DFT results

Pb4S2SeTe (P4mm) by SevenNet-0 (machine-learned potential) → V/N 30.3 Å^3/atom
MgRuAgSi (F-43m) by DFT (r2SCAN) → electron mean free path λ (300 K) 5.562 nm
SrPb₂Bi (P4/mmm), -1.6% biaxial strain parallel to (110) by DFT (r2SCAN) → V/N 31.3 Å^3/atom
Sc₃VO₄Br₄ (Fmm2) by r²SCAN+D3(BJ) → magnetic moment 0.17 μB per atom
Cd₄SnTe₅ (R-3m) by hybrid DFT (HSE06) → calculated band gap Eg 0.00 eV
HfPt₂Se₆ (P-3m1), pressurized to 8 GPa by DFT-LDA → average DOS within approximately ±0.2 eV of the Fermi level 0.162 states/eV per atom
Ca2MgIn3Zn4 (C222) by DFT (r2SCAN) (remark: doubtful) → enthalpy of mixing ΔH_mix from the I4/mmm end members CaMg₂Zn₂ and CaIn₂Zn₂ -21.63 meV/atom
Nb₂CoAl₈ (P4/mmm) by OFR2 → ΔHf -0.35 eV/atom
PtAlGe (F-43m) by r²SCAN+SOC → V/N 17.3 Å^3/atom
zinc(II) oxide (P3m1), -2.4% biaxial strain parallel to (0001) by PET-OMat-S (machine-learned potential) (remark: without LO-TO splitting) → highest optical phonon frequency at Γ 542 1/cm [experiment: ZnO (P63mc): highest zone-centre phonon 552 cm⁻¹ (the silent B1 mode, at 10 K, by inelastic neutron scattering, on a single crystal)]
NaLi3O2 (Pn-3m) by DFT (PBEsol) → calculated density 2.108 g/cm3, average nearest-neighbor distance 2.132 Å, length of lattice vector a 4.925 Å, Li–neighbour distance averaged over the 4 closest atoms 2.132 Å, Na–neighbour distance averaged over the 4 closest atoms 2.132 Å
NaRbK₂OI₂ (I4mm) by DFT (PBEsol) → electron effective mass 0.33 m_0